compound, symmetry, case, observed, method, theoretical VBM–CBM gap [eV]
NbO₂Cl, #62, -, -, PBE+D3, 2.6
LiCe₂N₃, #71, -, -, HSE06, 0.5
Sr₂RuRh₃, #166, -, -, PBEsol, 0.0
AgC4N3, Ima2, -, -, HSE06, 4.7
HgGaF₄, #2, -, -, r2SCAN, 2.7
RbNbB₂O₆, #9, -, -, HSE06, 5.2
Re3BeAlSi4, Imm2, -, -, HSE06, 0.4
Cs₂ZrF₆, #164, -, -, r2SCAN, 7.7
chalcopyrite LiInTe₂, -, -, band gap = 1.46 eV (chalcopyrite), r2SCAN, 1.9
K₂TlCl₃, #123, -, -, r²SCAN+rVV10, 4.1
Ce₃O₂N₂Te, #115, -, -, HSE06, 1.5
RbGeI₃, #161, -, -, HSE06, 1.8
ZnAu₂SiSe₄, #82, -, -, HSE06, 0.9
CaGa₂As₂, #166, -, -, HSE06, 0.4
MgB₄, #62, -, -, r2SCAN, 0.4
Na₅InO₄, #59, -, -, HSE06, 3.3
GeBrF, #62, -, -, r²SCAN+rVV10, 2.5
Pb(SCN)₂, #6, -, -, HSE06, 3.4
CsBr₃, #62, no spin, -, r²SCAN+rVV10, 2.4
Hg₂WO₄, #15, -, -, HSE06, 2.6
Tl2NiSiSe4, I4/mcm, -, -, HSE06, 0.8
FeTeSe, #31, -, -, HSE06, 1.3
Li₃P, #225, -, -, r2SCAN, 1.9
Ba2CeTiO6, C2/m, -, -, HSE06, 4.0
ScOI, #166, -, -, HSE06, 2.3
HgZn, P4/mmm, -, -, r2SCAN, 0.0
Hg₂AsOF₅, #6, -, -, HSE06, 3.4
PbBrCl, Pnma, -, -, rev-vdW-DF2, 3.4
CsAuBr3 perovskite, I4/mmm, -, band gap = 1.6 eV, PBE0, 2.2
BaZrN₂, #129, start: r²SCAN, "band gap = 1.97 eV (polycrystal, optical absorption edge)", GW (G0W0@r²SCAN), 2.2
CsCdScSe3, Cmcm, -, -, r²SCAN+rVV10, 2.0
Ca(N₃)Cl, #11, -, -, HSE06, 5.4